Simulation summary

DFT (r2SCAN) gives a neutral vacancy on the chromium sublattice (site 2 of 2) in trigonal MoNbCr₂N₄ (space group P3m1) (supercell of 32 atoms) (remark: doubtful: the cells may be in different spin or electronic states, so their differences needn't come from the stated change) a DOS within ~0.4 eV of EF of 0.308 states/eV per atom and a net spin magnetisation per cell of 6.245 μB.
HSEsol+SOC predicts that a sheet of Sc2Sb2Se3Te3 (space group Cm) (2 layers) (remark: doubtful: the gap is so narrow that the bands may be crossed or inverted) has a computed E_gap of 0.02 eV.
hybrid DFT (HSE06) predicts that substitutional arsenic on the tellurium site (6-fold site) in orthorhombic MnCaBaTe₃ (space group Cmcm) (1/18 substitution) (remark: not the ground state) has a computed largest gap near EF of 1.471 eV, a net spin magnetisation per cell of 29 μB and a maximum local spin moment of 4.428 μB.
DFT (r2SCAN) predicts that the (010) surface plane of wolframite-type MoMgO₄ (slab thickness = 11.4 Å) has a computed minimum direct band gap of 3.146 eV. As measured, MoMgO4 (C2/m) has an optical gap of 4.97 eV (the energy at which the edge's Urbach tails converge, from 100 to 500 K, by optical absorption, on a single crystal).
DFT (LDA) predicts that tetragonal SnC₆Si (space group I4̄) has a hole effective mass mh* harmonically averaged over directions of 0.453 mₑ.
DFT (PBEsol) predicts that CaPd2In7 (space group I4/mmm) has a DOS within ~0.4 eV of EF of 0.369 states/eV per atom.
DFT (PBEsol) gives an isolated sheet of Zr₃Se₄Te₂ an E_vac − EF of 5.05 eV.
DFT (PBEsol) gives substitutional lead on the aluminum site in orthorhombic AlGd₃O (space group C222) (1/6 substitution) a lattice parameter a of 6.698 Å, a b-axis length of 6.700 Å, a lattice parameter c of 4.733 Å, an average distance from the dopant site to its 12 nearest neighbors of 3.377 Å and a ΔV_atom/V_atom of 0.607 %.
r2SCAN+D3(BJ)-ATM gives the (110) surface plane of tetragonal V₂Ti (space group I4/mmm) (slab thickness = 4.3 Å) a γ_surf of 2.61 J/m².
hybrid DFT (HSE06) predicts that trigonal Ni₃CaSr (space group P3m1) (remark: doubtful: it includes the strain energy of another functional's geometry) has an enthalpy of formation of -0.02 eV/atom.
r2SCAN+D3(BJ) predicts that triclinic LiNa₃H₁₂Si₈O₂₄ (space group P1) has an electron effective mass of 0.50 mₑ.
DFT (LDA) gives the (001) surface plane of tetragonal SnHgK₂Se₄ (space group I4̄2m) (slab thickness = 10.4 Å) (remark: doubtful: it includes the strain energy of another functional's geometry) a γ_surf of 0.69 J/m².
RPA@r2SCAN gives trigonal In₂AlSi₃C₃N₃ (space group P31m) an excess enthalpy over a mechanical mixture of P3m1 AlSiCN and P3m1 InSiCN of -8.783 meV per atom.
PBEsol+DMFT predicts that substitutional oxygen on the nitrogen site in rhombohedral GaMn₃N (space group R3̄m) (1/7 substitution) has a long-time d-shell moment in the paramagnet (maximum over sites) of 1.439 μB and a max. instantaneous d moment of 2.399 μB.
HISS predicts that trigonal ScAcTeO₆ (space group P312) has a computed E_gap of 5.80 eV.
DFT (r2SCAN) gives a neutral vacancy on the hafnium sublattice in cubic Cr₄ZrHf (space group F4̄3m) (supercell of 24 atoms) an average outward movement of the atoms coordinating the defect site of -0.001 Å and a largest atomic shift in the host crystal of 0.155 Å.
DFT (PBEsol) predicts that triclinic Ga₄Ag₄TeSSe₆ (space group P1) has a DOS within ~0.4 eV of EF of 0.185 states/eV per atom.
hybrid DFT (HSE06) predicts that substitutional indium on the palladium site (site 4 of 4) in tetragonal Pd₉ZrY₂ (space group P4/mmm) (1/18 substitution) (remark: doubtful: it includes the strain energy of another functional's geometry) has a substitutional energy of 0.65 eV.
r2SCAN+SOC predicts that the (112̄0) surface plane of rhombohedral HfMgAs₂ (space group R3m) (slab thickness = 5.7 Å) has a VBM depth below vacuum of 4.59 eV.
DFT (LDA) predicts that the (010) surface of Hf4CN (space group Cmmm) (11.3 Å film) has a DOS within ~0.2 eV of EF of 0.750 states/eV per atom.
DD-r2SCANH predicts that trigonal Al₂Ca₂Se₅ (space group P3̄m1) has a computed largest gap near EF of 2.312 eV and a computed E_LUMO − E_HOMO of 2.312 eV.
DFT (PBEsol) gives the (010) surface plane of monoclinic Sn₄NiPd (space group P2₁/c) (slab thickness = 13.9 Å) an E_vac − EF of 4.18 eV.
DFT (r2SCAN) gives substitutional cobalt on the tantalum site in A15 AuTa₃ (1/24 substitution) a DOS within ~0.4 eV of EF of 0.995 states/eV per atom.
DFT (r2SCAN) gives a (010)-oriented film of BiNa₂Fr (around 8 Å in thickness, indices relative to the ordered structure's axes, outermost Na exchanged for Li) an electron affinity (EA) of 2.51 eV.